First-principles data

revPBE predicts that a sheet of MoSe2 (+1% biaxial strain in its plane) has a valence band maximum below the vacuum level of 5.29 eV.
DFT-PBEsol gives Mo1 Si6 W2 [#21] (+1% biaxial strain in the (001) plane) (remark: without LO-TO splitting) an ω_max(Γ) of 422 cm^-1.
PET-OMat-S (machine-learned potential) predicts that LaSi2 [I4/mmm] has a cell volume per atom of 25.6 Å3/atom.
DFT (LDA) predicts that ordered Cd0.5Zn0.5S [#156] has an average electron effective mass of 0.14 m_0.
DFT-PBEsol predicts that pre-perovskite PTO [#87] (-1% biaxial strain in the (110) plane) has a cell volume per atom of 14.3 Å3/atom. When unstrained PbTiO3 (I4/m) is measured, the volume is 14.65 Å³/atom (293 K, diffraction).
MACE-MPA-0 (machine-learned potential) gives Al2 Co1 Ru1 [#123] a compression modulus of 194 GPa.
SCAN gives Co1 Ru1 [#12] a mean density of states in a window of roughly ±0.2 eV centred on E_F of 1.039 states/eV per atom, a mean Fermi velocity ⟨v_F⟩ of 3.141 10⁵ m/s, a spin polarization near the Fermi level of -8.79 % and a max. atomic spin moment m_s of 1.656 μB.
DFT-PBEsol gives Hf2 Nb1 Si4 Ti1 [#47] (+0.8% biaxial strain in the (100) plane) a cell volume per atom of 16.0 Å3/atom.
r2SCAN+rVV10 gives manganese(II) sulfide [#119] (+1% biaxial strain in the (001) plane) a calculated energy band gap of 2.05 eV.
EAM (force field) gives Co7 Fe8 Ni1 [#123] (-1% biaxial strain in the (001) plane) a cell volume per atom of 11.3 Å3/atom.
DFT (r2SCAN) predicts that Nb1 W7 [#115] has a formation enthalpy of 0.09 eV atom⁻¹.
DFT-PBE gives W5GeSi9 [Fmm2] a cell volume per atom of 13.9 Å3/atom.
DFT-PBE predicts that Ti3Ru5 [Im-3m] (on the lattice of Ti3Fe5) has a magnetic moment per atom of 0.12 μ_B/atom.
MACE-MPA-0 (machine-learned potential) predicts that Co7 Mn1 [#35] (+1% uniaxial strain along [100]) has a cell volume per atom of 11.0 Å3/atom.
DFT-PBEsol gives Hf1 O9 Pb3 Ti2 [#35] a formation enthalpy of -2.50 eV atom⁻¹.
DFT-PBEsol predicts that Ni3Pd [P63/mmc] has a calculated energy band gap of 0.00 eV.